Calculated properties

Pr5Mn19B2C4 (P6/mmm) by DFT-PBE → formation energy 0.07 eV/atom
CdZn3O4 (P-4m2) by LAK → calculated E_gap 0.80 eV; vs expt.: CdZn3O4 (alloy, P63mc): band gap = 2.46 eV (film, near-band-edge luminescence)
lithium aluminum tetrafluoride (Cmmm) by DFT-PBEsol → average electron effective mass 0.61 m0
zinc silicon nitride (R3m) by DFT-PBEsol → orientationally averaged effective hole mass (harmonic average) 0.560 m0